Computed values

We ran GW (G0W0@r2SCAN) on ordered SnSe$_{0.75}$Te$_{0.25}$ (Pm, No. 6) and found that its theoretical minimum vertical band gap is 1.075 eV.

When CI$_2$Se$_4$ (Pna2$_1$, No. 33) (pressurized to 4 GPa) is calculated with HSE06+D3, the theoretical minimum vertical band gap is 2.084 eV and the orientationally averaged effective hole mass (harmonic average) is 1.427 m_0.

When MoSiGe (P3$_2$12, No. 153) (+1.5% equibiaxial strain in (11-20)) is calculated with TASK (remark: doubtful: the gap is so narrow that the bands may be crossed or inverted), the theoretical minimum vertical band gap is 0.561 eV.

When Al$_3$Ga$_3$P$_2$As$_4$ (P3m1, No. 156) is calculated with TPSSh, the theoretical minimum vertical band gap is 1.758 eV.

We ran DD-RSH-CAM on VOBr3 (Aem2) and found that its theoretical minimum vertical band gap is 4.613 eV.

We ran DFT (PBEsol) on Ta4Fe2NiPdSn4 (I-4) and found that its theoretical minimum vertical band gap is 0.996 eV.

We ran PBE0-1/3 on Ba$_2$ZrS$_2$Te$_2$ (I4/mmm, No. 139) (uniaxial strain ∥ [001]: +1.5%) and found that its theoretical minimum vertical band gap is 1.726 eV.

When Sr$_2$HfPtO$_6$ (C2/m, No. 12) (pressurized to 10 GPa) is calculated with HSE06 hybrid DFT, the theoretical minimum vertical band gap is 3.802 eV.

When cubic magnesium germanide (+1% equibiaxial strain in (111)) is calculated with WC (remark: doubtful: the gap is so narrow that the bands may be crossed or inverted), the theoretical minimum vertical band gap is 0.849 eV. In experiments on unstrained Mg2Ge (Fm-3m), the smallest direct gap is 1.64 eV.

We ran DSH on Cd$_2$Al$_2$SiGeO$_8$F$_2$ (C2, No. 5) (uniaxial strain ∥ [010]: -0.8%) and found that its theoretical minimum vertical band gap is 6.277 eV.

When Ba$_2$MgS$_2$Br$_2$ (I4/mmm, No. 139) (under biaxial strain of +3.6% in the (001) plane, other dimensions fixed) is calculated with DFT-LDA, the theoretical minimum vertical band gap is 2.753 eV.

We ran GLLB-SC on Ca2CdPSb (Cmc21) (-1% uniaxial strain along [100]) and found that its theoretical minimum vertical band gap is 1.475 eV.

We ran HSE06 hybrid DFT on LuTaO$_4$ (lutetium tantalate) (Cmc2$_1$, No. 36) (in the unit cell of LaTaO$_4$) and found that its theoretical minimum vertical band gap is 5.203 eV.

When Pb$_4$GeS$_2$Se$_3$ (R-3m, No. 166) is calculated with HISS, the theoretical minimum vertical band gap is 0.836 eV.

When Mg$_2$Pb$_4$I$_{11}$Br (Pm, No. 6) is calculated with HSE06 hybrid DFT, the theoretical minimum vertical band gap is 3.089 eV.

When Ra2SH2 (I4/mmm) is calculated with HSE06 hybrid DFT, the theoretical minimum vertical band gap is 3.279 eV.

When C$_{20}$Br$_{14}$N$_4$ (P-1, No. 2) (pressurized to 3 GPa) is calculated with rev-vdW-DF2, the theoretical minimum vertical band gap is 1.134 eV.

We ran HSE06 hybrid DFT on α-molybdic oxide (Pnma, No. 62) (-0.8% equibiaxial strain in (100)) and found that its theoretical minimum vertical band gap is 4.040 eV. In the lab, MoO3 (orthorhombic alpha-MoO3, Pnma) shows a smallest direct gap of 3.2 eV (nanostructure, diffuse reflectance spectroscopy).

When Li2SrGeSe4 (I-42m) (at 2 GPa) is calculated with SCAN, the theoretical minimum vertical band gap is 1.579 eV.

We ran HSE06+D3(BJ) on C$_2$H$_4$FNO (P-1, No. 2) and found that its theoretical minimum vertical band gap is 6.483 eV.

When Ca3WO6 (P21/c) (at 1.5 GPa) is calculated with mTASK, the theoretical minimum vertical band gap is 4.611 eV.

When BiSb$_3$P$_4$Se$_4$ (P1, No. 1) (in the unit cell of BiSb$_3$P$_4$S$_4$) is calculated with r2SCAN+D3(BJ), the theoretical minimum vertical band gap is 0.959 eV.

We ran PBE0 on BaSi$_7$P$_{10}$ (P1, No. 1) (-1.6% equibiaxial strain in (001)) and found that its theoretical minimum vertical band gap is 2.125 eV.

When AlB$_6$As$_7$ (R3, No. 146) is calculated with SCAN, the theoretical minimum vertical band gap is 2.507 eV.